At the r2SCAN meta-GGA level, RhPtCa<sub>2</sub>Si<sub>2</sub> in P2<sub>1</sub>/m ((001)-plane biaxial strain: +0.75%) shows an average volume per atom of 20.0 Å3/atom.
According to DFT (PBEsol), B2 PuTe has an average volume per atom of 25.6 Å3/atom. In the lab, PuTe (Fm-3m) shows a volume of 29.09 Å³/atom (diffraction).
At the r2SCAN meta-GGA level, InPbBi in Pnma shows an average volume per atom of 30.4 Å3/atom.
According to PET-MAD-S 1.6 (machine-learned potential), Zn3Hg2S4Te in Imm2 has an average volume per atom of 23.6 Å3/atom.
According to DFT (PBEsol), KSbF<sub>6</sub> in Fm-3m (uniaxially strained by +0.5% along [001]) has an average volume per atom of 23.3 Å3/atom.
According to DFT (PBEsol), Mg3Sn3S2Te4 in P4mm has an average volume per atom of 26.4 Å3/atom.
At the rev-vdW-DF2 level, SiCl<sub>3</sub> in R-3 shows an average volume per atom of 28.4 Å3/atom.
According to rev-vdW-DF2, WHf<sub>2</sub>S<sub>2</sub>Se<sub>4</sub> in P3m1 (uniaxially strained by +1.2% along [1-100]) has an average volume per atom of 23.1 Å3/atom.
At the SevenNet-0 (machine-learned potential) level, HgZn<sub>3</sub>Se<sub>4</sub> in Fmm2 (Aem2-type ordering) shows an average volume per atom of 25.4 Å3/atom.
According to r2SCAN meta-GGA, NiAl2 in C2/m (+1.5% biaxial strain in the (100) plane) has an average volume per atom of 13.5 Å3/atom.
According to r2SCAN meta-GGA, Nb<sub>5</sub>P in Cmmm has an average volume per atom of 16.9 Å3/atom.
At the DFT (PBEsol) level, AgScBaSe<sub>3</sub> in P2<sub>1</sub>/m ((001)-plane biaxial strain: -1.6%) shows an average volume per atom of 24.5 Å3/atom.
At the r2SCAN meta-GGA level, UAs in Fm-3m shows an average volume per atom of 26.3 Å3/atom. Experimentally, it has a volume of 23.96 Å³/atom (diffraction).
At the DFT (PBEsol) level, Ni<sub>3</sub>CoFe<sub>4</sub> in P4mm ((100)-plane biaxial strain: +3%) shows an average volume per atom of 11.2 Å3/atom.
At the DFT (PBEsol) level, Ni<sub>4</sub>Pd<sub>3</sub>Pt in I4/mmm shows an average volume per atom of 12.7 Å3/atom.
According to r2SCAN+rVV10, Zr2CoNiBi2 in P-4m2 has an average volume per atom of 19.7 Å3/atom.
According to r2SCAN meta-GGA, Sn<sub>6</sub>ScY in P4/mmm has an average volume per atom of 25.2 Å3/atom.
According to WC, monoclinic BiBaO<sub>3</sub> in C2/m (uniaxially strained by +3% along [001]) has an average volume per atom of 17.0 Å3/atom. Experimentally, unstrained BiBaO3 (C2/m) has a volume of 16.42 Å³/atom (diffraction).
According to CHGNet 0.3.0 (machine-learned potential), InAlCu<sub>4</sub>S<sub>6</sub> in Cm (uniaxially strained by +2% along [001]) has an average volume per atom of 19.4 Å3/atom.
According to r2SCAN meta-GGA, AlCo<sub>8</sub>NbTi<sub>2</sub> in Fmmm ((001)-plane biaxial strain: +1%) has an average volume per atom of 11.8 Å3/atom.
At the r2SCAN meta-GGA level, Al<sub>3</sub>Cu<sub>3</sub>Ni<sub>3</sub>NbTi<sub>2</sub> in Imm2 (under 5 GPa) shows an average volume per atom of 12.7 Å3/atom.
According to r2SCAN meta-GGA, H<sub>4</sub>MnAs<sub>3</sub>NS<sub>6</sub> in R3 has an average volume per atom of 18.3 Å3/atom. In experiments on it, the volume is 17.63 Å³/atom (93 K, diffraction).
At the r2SCAN meta-GGA level, chalcopyrite ZnGeAs<sub>2</sub> in I-42d ((100)-plane biaxial strain: +2%) shows an average volume per atom of 23.0 Å3/atom. When unstrained ZnGeAs2 (I-42d) is measured, the volume is 22.40 Å³/atom (diffraction).
At the r2SCAN meta-GGA level, SnAl<sub>4</sub>GeTe<sub>2</sub> in I-4 shows an average volume per atom of 28.5 Å3/atom.